First-principles data

compound, space group, functional, volume [Å³ per atom], measured
Li2AgUO4, "I4/mmm, tetragonal", r2SCAN+U, 12.1, -
RbSbCl3F, P21/m, r²SCAN, 33.6, -
BiPtCl, P4/nmm, r2SCAN+rVV10, 22.8, -
PbHgI4, Cm, r2SCAN+rVV10, 41.5, -
NaScZr2N4, "R-3m, rhombohedral", r²SCAN, 12.5, -
Ti3Al2C4, R-3m, r²SCAN, 10.6, -
RbCaICl2, "Cmcm, orthorhombic", r²SCAN, 34.0, -
IBrCl2, "P-1, triclinic", rev-vdW-DF2, 31.8, -
SnTe, "R-3m, rhombohedral", vdW-DF-cx, 32.3, SnTe (Fm-3m): volume 31.11 Å³/atom (diffraction)
LaBiI2F, P-3m1, r²SCAN, 34.4, -
YC4, Cmcm, r²SCAN, 11.9, -
Rb2Na2BaP2, R-3m, r2SCAN+rVV10, 33.4, -